First-principles data

HSE06@PBE run on ordered Ga0.25Al0.75N (P-4m2), uniaxially strained by +3% along [001], zero transverse strain finished: computed direct gap E_g,dir = 4.433 eV [measured: Ga0.25Al0.75N (alloy, P63mc): band gap = 5.2 eV (film, doped, 295 K, photoluminescence)]